At the LDA level, ZnCl2 [R-3m] shows a mean electron mass of 0.34 electron masses. At the PBEsol level, Y3Si6N11 [P4bm] shows a lattice constant a of 9.889 Å, a lattice constant c of 4.847 Å, a density of 4.129 g/cm³, a mean distance to the nearest neighbour of 1.812 Å, a shortest distance from Si to its first shell of neighbours of 1.678 Å and a longest distance from Si to its first shell of neighbours of 1.753 Å. At the HSE06 level, ordered Ge0.25Si0.75O2 [C2, No. 5] (biaxially strained by -0.8% in the (001) plane) shows a calculated smallest direct gap of 6.955 eV. At the LAK level, LaCo3Si2 [P6/mmm, No. 191] (remark: doubtful) shows a density of states within about 0.2 eV of the Fermi level of 0.402 states/eV per atom. According to LDA, HfTiTaN3 [P-3m1] (+1.5% biaxial strain in the (0001) plane) has a strain normal to the (0001) plane of -1.454 %. At the PBEsol level, B2 IrAl [Pm-3m, No. 221] shows a mean Fermi velocity of 4.584 10⁵ m/s, a shear modulus (Hill average) of 100.3 GPa, a Young's modulus (Hill average) of 265.5 GPa, an elastic constant C11 of 331.5 GPa, an elastic constant C12 of 208.6 GPa and an elastic constant C44 of 139.4 GPa. According to PBE, LiSbTi2S6 [R3] (+0.75% uniaxial strain along [0001]) has a mean transverse strain of -0.231 %. At the AM05 level, FePtSb [P-62m, No. 189] shows a density of states within about 0.2 eV of the Fermi level of 1.321 states/eV per atom, a spin polarisation near the Fermi level of -63.25 % and a largest spin moment on one atom of 2.646 μB. According to LDA, ZnAl2O4 spinel [Fd-3m] has a lowest optical phonon at the zone centre (negative if imaginary) of 194.3 cm⁻¹. According to PBE, LuScMn2O6 [P-3m1, No. 164] has a volume of 12 Å³ per atom. At the PET-OMat-S (machine-learned potential) level, In2Co3Ni3C2 [P-4m2] shows an elastic constant C44 of 50.00 GPa. Experiment gives unstrained TiO2 (anatase, I41/amd) an electron mass of 1 m_e (smallest effective mass, slightly oxygen-deficient). According to LDA, TiO2 [P6422, No. 181] ((0001) biaxial strain, ε_∥ = -3%, ε_⊥ = 0) has a mean electron mass of 1.18 electron masses. At the PBEsol level, NbC [P-6m2, No. 187] (cell parameters taken from NbN) shows a density of states within about 0.2 eV of the Fermi level of 0.708 states/eV per atom and a mean Fermi velocity of 4.176 10⁵ m/s. According to GLLB-SC, SnGeSi2O8 [Pm, No. 6] (+2.4% [001] uniaxial strain) has a calculated smallest direct gap of 4.518 eV. According to r2SCAN, cubic perovskite CsCdF3 (biaxially strained by -2% in the (001) plane) (remark: without LO-TO splitting) has a top optical phonon of 444 cm⁻¹. At the PBE level, La5Fe3Al2 [I213, No. 199] shows a net moment of 0.0 μB per atom. According to PBEsol, Ga3AsSb2 [P3m1, No. 156] has a lattice constant a of 4.222 Å, a lattice constant c of 10.34 Å, a density of 5.489 g/cm³ and a mean distance to the nearest neighbour of 2.547 Å. According to MACE-MPA-0 (machine-learned potential), Hf2SC MAX phase [P63/mmc, No. 194] has a volume of 15 Å³ per atom. According to PBEsol, TaVO4 [Cmmm, No. 65] (cell parameters taken from TaNbO4) has a net moment of 0.3 μB per atom. In experiments on Ag (Fm-3m), the shear modulus is 28 GPa (approximate). In experiments on Ag (fcc, Fm-3m), the Young's modulus is 79 GPa. According to PBEsol, hcp Ag [P63/mmc, No. 194] has a density of states within about 0.2 eV of the Fermi level of 0.290 states/eV per atom, a mean Fermi velocity of 12.89 10⁵ m/s, a shear modulus (Hill average) of 35.45 GPa, a Young's modulus (Hill average) of 96.58 GPa, an elastic constant C11 of 164.9 GPa and an elastic constant C12 of 101.3 GPa. At the GW (G0W0@PBE) level, LiAgS [F-43m, No. 216] shows a calculated smallest direct gap of 1.145 eV. At the PBEsol level, LaNi2B2C [I4/mmm, No. 139] shows an energy of formation of -0.5 eV per atom. According to GFN1-xTB (tight binding), ordered Ga0.75Al0.25N [P3m1, No. 156] (-0.75% [0001] uniaxial strain) has an energy relative to the unstrained cell of 0.390 meV/atom and a uniaxial stress, positive in tension of -1.315 GPa. At the CHGNet 0.3.0+D3(BJ) (machine-learned potential) level, TiGeN2O [Cc, No. 9] ([001]–[100] shear strain: +2.25%) shows an energy relative to the unstrained cell of 0.348 meV/atom and a shear stress of 0.281 GPa. According to PBE, TaNbRh6 [P4/mmm] (remark: doubtful: it includes the strain energy of another functional's geometry) has an energy of formation of -0.5 eV per atom. At the rVV10 level, PdSeS [P21/c, No. 14] (+1% [001] uniaxial strain) shows a longest distance from S to its first shell of neighbours of 2.413 Å and a mean transverse strain of -0.177 %. At the PBEsol level, TaWN2 [Pmm2, No. 25] (biaxially strained by -0.75% in the (001) plane) shows a calculated band gap of 0.0 eV. According to SevenNet-0 (machine-learned potential), ordered Hf0.25Zr0.75Se2 [Amm2, No. 38] has a volume of 24 Å³ per atom. At the rev-vdW-DF2 level, Pt3S2Se4 [C2/m, No. 12] shows a density of states within about 0.2 eV of the Fermi level of 0.163 states/eV per atom. According to PET-OMat-S (machine-learned potential), ordered ZnS0.5Se0.5 [P63mc, No. 186] ((0001) biaxial strain, ε_∥ = +3%, ε_⊥ = 0) has an energy relative to the unstrained cell of 17.22 meV/atom and a mean in-plane stress, positive in tension of 3.882 GPa. Measurements on GaTe0.5Se0.5 (alloy, monoclinic, C2/m) find a band gap of 1.8 eV (nanostructure, photoluminescence). At the LDA+SOC level, ordered GaTe0.5Se0.5 [Cm, No. 8] ([100]–[010] shear strain: +3%) shows a calculated band gap of 0.0 eV. According to PBE, Ni2PCl [P-4m2, No. 115] has a volume of 16 Å³ per atom.